{"compound": "FeRh2Al3", "space_group": "#123", "method": "PBEsol", "formation energy [eV per atom]": -0.9}
{"compound": "Hf2Nb2Ge3", "space_group": "#12", "method": "PET-MAD-S 1.6 (machine-learned potential)", "formation energy [eV per atom]": -0.4}
{"compound": "Sn2Nb2O7", "space_group": "#12", "method": "r²SCAN", "lattice constant a [Å]": 8.049, "lattice constant b [Å]": 7.183, "lattice constant c [Å]": 5.437, "density [g/cm³]": 5.668, "mean distance to the nearest neighbour [Å]": 1.930, "β of the conventional cell [°]": 93.90}
{"compound": "In3Ga2As3Sb2", "space_group": "#119", "system": "-2.4% strain along the [100] axis, no transverse cell relaxation", "method": "r²SCAN", "theoretical band gap [eV]": 0.0}
{"compound": "Gd2C", "space_group": "#166", "observed": "saturation moment per atom = 5.2 μB (anti-CdCl2-type layered rhombohedral, single crystal, 2 K, vibrating sample magnetometry)", "method": "HSE06", "magnetic moment [μB per atom]": 5.1}
{"compound": "FeCo2Pd", "space_group": "#156", "method": "PBEsol+SOC", "density of states within about 0.2 eV of the Fermi level [states/eV per atom]": 0.965, "largest spin moment on one atom [μB]": 2.654, "largest orbital moment on one atom, in size [μB]": 0.093}
{"compound": "La2YNi9", "space_group": "R-3m", "method": "r²SCAN", "formation energy [eV per atom]": -0.3}
{"compound": "Zn2Ge3", "space_group": "C2/m", "system": "on the lattice of Mg2Ge3", "method": "optB86b-vdW", "density of states within about 0.2 eV of the Fermi level [states/eV per atom]": 0.456}
{"compound": "Ba2Au4Sn2SeS5Te2", "space_group": "#1", "method": "WC", "remark": "doubtful: it includes the strain energy of another functional's geometry", "formation energy [eV per atom]": -0.7}
{"compound": "Ag2InGaTe4", "space_group": "#121", "method": "PET-OMAD-S (machine-learned potential)", "formation energy [eV per atom]": -0.2}
{"compound": "AgGaS2", "space_group": "#156", "method": "PBEsol", "hole mass (harmonic mean over directions) [m_e]": 0.529}
{"compound": "Ag2ZnSiSSe3", "space_group": "#8", "system": "+1.2% biaxial strain parallel to (001)", "method": "r²SCAN", "volume [Å³ per atom]": 24}